When InAl5N6 in P3m1 (-2.4% biaxial strain in the (0001) plane) is calculated with HSE06@PBE, the calculated lowest direct bandgap is 2.533 eV.
When B6As5N in P31m is calculated with MACE-MPA-0+D3(BJ) (machine-learned potential), the mean atomic volume is 12.5 A^3/atom.
We ran GFN1-xTB (tight binding) on hcp copper and found that its mean atomic volume is 14.0 A^3/atom. Experimentally, Cu (Fm-3m) has a volume of 11.79 Å³/atom (293 K, diffraction).
We ran DFT (r2SCAN) on BaLaAlO4 in No. 107 (remark: without LO-TO splitting) and found that its highest-frequency Γ mode without LO–TO splitting is 591 cm^-1.
When aluminum in No. 225 (under 1.5 GPa) is calculated with DFT (r2SCAN), the a is 3.969 angstrom, the mass density is 2.867 g/cm3, the average nearest-neighbor distance ⟨dNN⟩ is 2.806 angstrom, the minimum first-shell distance around Al is 2.806 angstrom, the longest Al bond length in the first coordination shell is 2.806 angstrom and the relative volume change is -1.523 %. As measured, Al (Fm-3m) at ambient pressure has a = 4.05 Å. As measured, Al (fcc, Fm-3m) at ambient pressure has a density of 2.7 g/cm³.
When a 2D sheet of Bi3SbSe2Te4 (in-plane strain: +0.75%, biaxial) is calculated with DFT (PBEsol), the average nearest-neighbor distance ⟨dNN⟩ is 2.968 angstrom, the z_max − z_min of the atomic positions is 7.291 angstrom, the minimum first-shell distance around Se is 2.851 angstrom and the longest Se bond length in the first coordination shell is 2.878 angstrom.
When β-iron monoboride (-0.75% isotropic strain within the (001) plane) is calculated with DFT (PBE), the electronic density of states near the Fermi level (within about 0.2 eV) is 0.798 states/eV per atom, the spin polarisation near the Fermi level is -70.91 %, the largest local spin magnetic moment μ_spin is 1.245 Bohr magnetons, the strain energy is 1.624 meV/atom and the mean in-plane normal stress in the tension-positive convention is -3.836 GPa. When unstrained FeB (Pnma) is measured, the ordered moment is 1.1 μB (for Fe, 4 K, magnetisation).
When ordered Mg0.5Zn0.5 in No. 221 (under 7.5 GPa) is calculated with AM05, the electronic density of states near the Fermi level (within about 0.2 eV) is 0.294 states/eV per atom and the mean Fermi velocity ⟨vF⟩ is 12.63 10⁵ m/s.
When ZrSi4C5 in No. 160 is calculated with PW91 (remark: doubtful), the hole effective mass mh* harmonically averaged over directions is 0.798 m₀.
We ran optB88-vdW on CaZnO2 in P-4m2 and found that its hole effective mass mh* harmonically averaged over directions is 3.140 m₀.
We ran DFT (PBEsol) on RuCo3Si4 in No. 146 (+4.5% equibiaxial strain in (10-10), other strain components zero) and found that its net magnetization is 0.12 Bohr magnetons per atom.
When Mg3In2O5F2 in No. 139 is calculated with DFT (r2SCAN), the mean atomic volume is 13.1 A^3/atom.
When PdAu7 in Cmmm (-1% uniaxial strain along [100]) is calculated with EAM (force field), the strain energy is 0.490 meV/atom and the applied uniaxial stress (σ > 0 for tension) is -0.971 GPa.
We ran DFT (PBEsol) on Ni4GeSi3 in Pm (+2% uniaxial strain along [010], other dimensions held) and found that its average nearest-neighbor distance ⟨dNN⟩ is 2.287 angstrom, its minimum first-shell distance around Ge is 2.333 angstrom and its longest Ge bond length in the first coordination shell is 2.761 angstrom.
When Al4P2AsSb in P-42m is calculated with DFT (r2SCAN), the mean atomic volume is 23.1 A^3/atom.
When zirconia in No. 68 (in the TiO2 lattice) is calculated with DFT (r2SCAN) (remark: doubtful), the hole effective mass mh* harmonically averaged over directions is 1.084 m₀.